Calculated properties

tetragonal BiAlO2S in No. 99 / SevenNet-l3i5 (machine-learned potential) / average volume per atom 16 Å³ per atom
hexagonal Pt2Cu in No. 194 / TPSS / average volume per atom 14 Å³ per atom
tetragonal ZrCo2As2 in No. 139 / GGA-PBEsol / average volume per atom 14 Å³ per atom
tetragonal ZrSe in No. 129 / r²SCAN / average volume per atom 21 Å³ per atom
orthorhombic TiMo2RuN2 in No. 44 / GGA-PBEsol / average volume per atom 12 Å³ per atom
RhZr2 in I4/mcm / GGA-PBEsol / average volume per atom 19 Å³ per atom
In3Ga2AlSb6 in P-4m2 / PET-OMat-S (machine-learned potential) / average volume per atom 33 Å³ per atom
orthorhombic Ag2FeVS4 in No. 38 / GGA-PBEsol (remark: not the ground state) / average volume per atom 20 Å³ per atom
Au2Se2BrCl in P1 / r2SCAN+D3(BJ) / average volume per atom 27 Å³ per atom
tetragonal CsHg4P2As in No. 123 / GGA-PBEsol / average volume per atom 26 Å³ per atom
TaPt in Pmma, -1% uniaxial strain along [001] / GGA-PBEsol / average volume per atom 16 Å³ per atom
tetragonal Ni2AuIn in No. 123 / AM05 / average volume per atom 14 Å³ per atom
2H-stannic sulfide / r2SCAN+rVV10 / average volume per atom 23 Å³ per atom
trigonal Pd9Ag2Au in No. 164 / PET-OMat-S (machine-learned potential) / average volume per atom 16 Å³ per atom
orthorhombic Hf2AgNi in No. 38 / GGA-PBEsol / average volume per atom 18 Å³ per atom
tetragonal CdGe4Te5 in No. 139 / HSE / average volume per atom 27 Å³ per atom
trigonal Sc3Zn2Ga in No. 164, (0001) in-plane biaxial strain of -1.6% / HSE / average volume per atom 18 Å³ per atom
rhombohedral Sr2NBr (strontium nitride bromide) in No. 166 / PET-OMAD-S (machine-learned potential) / average volume per atom 24 Å³ per atom [experiment: volume = 24.37 Å³/atom (diffraction)]
cubic AgBC4N4 (silver tetracyanoborate) in No. 215 / PET-MAD-S 1.6+D3(BJ) (machine-learned potential) / average volume per atom 19 Å³ per atom
rhombohedral Ga8PAs6Sb in No. 160 / r²SCAN / average volume per atom 23 Å³ per atom
Nb7Cr in Cmmm / SevenNet-0 (machine-learned potential) / average volume per atom 18 Å³ per atom
orthorhombic La2PtCu3 in No. 25 / HSE / average volume per atom 22 Å³ per atom
tetragonal Li2InAlS4 in No. 121 / PET-MAD-S 1.6 (machine-learned potential) / average volume per atom 21 Å³ per atom
monoclinic Mg2Hg4Se5S in No. 8 / r²SCAN / average volume per atom 28 Å³ per atom